## Ag3AsS4 [Pmn21]
r2SCAN meta-GGA results
a-axis length: 7.809 Å
b-axis length: 6.982 Å
lattice parameter c: 6.606 Å
mass density: 4.857 g/cm³
⟨d_NN⟩: 2.317 Å
average distance d_avg from Ag to the 4 nearest atoms: 2.555 Å
experimental value: a = 7.801, b = 6.973, c = 6.567 Å (diffraction, on the paper's own axes)

## SrGa5(11-20) slab [P6/mmm, No. 191], 4.6 Å thin film
HSEsol results
calculated electronic band gap: 0.0 eV

## CoFe(110) slab [Pm-3m, No. 221], 5.9 Å thin film
r2SCAN meta-GGA results
magnetic moment per atom: 2.4 μB/atom

## LaTaN2O [Fmm2], As substituting for N (6-fold site), 1 in 16
DFT (PBEsol) results
energy of substitution: 3.9 eV